PET-OMAD-S (machine-learned potential) run on tungsten(VI) oxide [P4/nmm] finished: bulk modulus = 173 GPa; vs observed: WO3 (P21/c): bulk modulus 27 GPa
r²SCAN run on Zn7S4Se3 [R3m], +1.6% biaxial strain in the (0001) plane finished: mean electron effective mass = 0.16 m_e
GGA-PBE run on antifluorite lithium selenide [Fm-3m] (remark: without LO-TO splitting) finished: highest zone-center phonon frequency = 340 cm-1
r²SCAN run on HfTi2TaSi8 [Pm], at 6 GPa finished: density of states within about 0.4 eV of the Fermi level = 0.321 states/eV per atom
PET-MAD-S 1.6 (machine-learned potential) run on AlHfN2F [P-6m2] finished: elastic constant C44 = 35.62 GPa, Poisson's ratio (Hill average) = 0.338, longitudinal speed of sound in a polycrystal = 6.194 km/s, transverse speed of sound in a polycrystal = 3.068 km/s, elastic Debye temperature = 456.9 K
SevenNet-0 (machine-learned potential) run on BAlAsSb [Pm] finished: shear modulus (Hill average) = 27.31 GPa, Young's modulus (Hill average) = 72.34 GPa
r2SCAN+rVV10 run on BiSb3Te6, ultrathin sheet finished: electron affinity = 4.36 eV
r²SCAN run on ordered Sn0.5Ge0.5S0.5Se0.5 [R3m] finished: calculated band gap = 0.40 eV
PBE+U run on Gd2SnGe6 [C2/m] finished: formation energy = -0.28 eV/atom
GGA-PBE run on cadmium zinc oxide CdZn5O6 [Cm] finished: hole mass (harmonic mean over directions) = 0.310 m_e
GGA-PBE run on NiRu intermetallic [P4/mmm] finished: volume = 12.4 Å³/atom
r²SCAN run on ordered Sr0.5Ca0.5CoO2 [I4/mmm] finished: net magnetic moment = 0.57 μB/atom
SevenNet-0 (machine-learned potential) run on Nb4SiCN2 [C2/m] finished: shear modulus (Hill average) = 65.27 GPa, Young's modulus (Hill average) = 173.3 GPa
r²SCAN run on VHfTa2C2 [Amm2], at 6 GPa finished: volume = 13.2 Å³/atom
LAK run on FeCu intermetallic [R-3m] finished: density of states within about 0.2 eV of the Fermi level = 0.572 states/eV per atom, mean Fermi velocity = 4.970 10⁵ m/s, spin polarisation near the Fermi level = -55.79 %, largest spin moment on one atom = 2.900 μB; vs observed: Fe0.5Cu0.5 (alloy, Fm-3m): ordered moment 2.35 μB (for Fe, low-temperature saturation magnetization)
r²SCAN run on Hf3Zr5N8 [P-6m2], +1.5% uniaxial strain along [0001], other dimensions held finished: calculated band gap = 0.00 eV
GGA-PBE run on ordered In0.75Ga0.25Sb0.25P0.75 [R3m] finished: volume = 27.3 Å³/atom
PET-OMat-S (machine-learned potential) run on SrCoNO2 [P4/mmm], +2.4% uniaxial strain along [110] finished: volume = 11.8 Å³/atom
GGA-PBE run on IGZO [R3m] finished: calculated band gap = 1.08 eV; vs observed: InGaZnO4 (phase not stated): band gap 3.4 eV
r²SCAN run on NiAs-type NiTe [P63/mmc], -3% uniaxial strain along [0001] finished: density of states within about 0.2 eV of the Fermi level = 0.585 states/eV per atom
LDA run on ZnIn2SiO6 [R-3], +3% biaxial strain in the (0001) plane (remark: doubtful) finished: hole mass (harmonic mean over directions) = 2.150 m_e
rev-vdW-DF2 run on copper lead oxide CuPb3O4 [Fmm2] finished: volume = 19.2 Å³/atom
rSCAN run on Al3PAs2 [Cmc21], +3% uniaxial strain along [010], other dimensions held finished: mean electron effective mass = 0.32 m_e
SevenNet-0 (machine-learned potential) run on barium lead tin oxide BaPbSn2O6 [I-42m], -3% biaxial strain in the (001) plane finished: energy relative to the unstrained cell = 21.04 meV/atom, mean in-plane stress, positive in tension = -7.867 GPa